Computed values

Crystal, Symmetry, Functional, Remark, Net magnetic moment [μB/atom], observed
TlFeF6, R-3, r2SCAN, -, 0.00, -
orthorhombic Mg3FeH6, Cmcm, r2SCAN, -, 0.00, -
monoclinic Rb2Co2O5, C2/m, r2SCAN+U, -, 0.00, -
SrCa2SnS4, R-3m, r2SCAN, -, 0.00, -
monoclinic RbMnCl4, P21/c, r2SCAN+U, -, 0.67, -
monoclinic MnTiCl4, P2/m, r2SCAN+U+rVV10, the magnetic order is undecided, 0.00, -
tetragonal TmIr2Zn4, P42/mnm, r2SCAN, 4f moments left out, 0.00, -
rhombohedral nickel titanate (NiTiO3), R3c, r2SCAN+U, -, 0.00, "NiTiO3 (R-3): saturation moment per atom 0.446 μB (in a saturating field, 1.5 K, pulsed-field magnetisation)"
orthorhombic RbRhIrF6, Pmmm, r2SCAN, -, 0.00, -
monoclinic Ca2CrSiN4, C2, r2SCAN+rVV10, the magnetic order is undecided, 0.25, -
tetragonal PaCuPO, P4/nmm, r2SCAN, -, 0.22, -
orthorhombic K2Ni(O2)2, Immm, r2SCAN+U, -, 0.00, -
trigonal CsVMoCl6, P3m1, r2SCAN+U, -, 0.00, -
orthorhombic AgBiSeBr2, Pnma, HSE06+D3, -, 0.00, -
Lu2Ni14As3, R3m, r2SCAN, -, 0.00, -
delafossite copper tantalum nitride, R-3m, r2SCANh, -, 0.00, -